Calculated properties

spinel zinc thiochromite in Fd3̄m
functional: HSEsol
remark: without LO-TO splitting
highest zone-center phonon: 398 cm⁻¹

orthorhombic gadolinium orthoferrite
functional: LAK
remark: without LO-TO splitting
highest zone-center phonon: 630 cm⁻¹
measured: highest zone-centre phonon = 640.5 cm⁻¹ (powder, 80 K, Raman)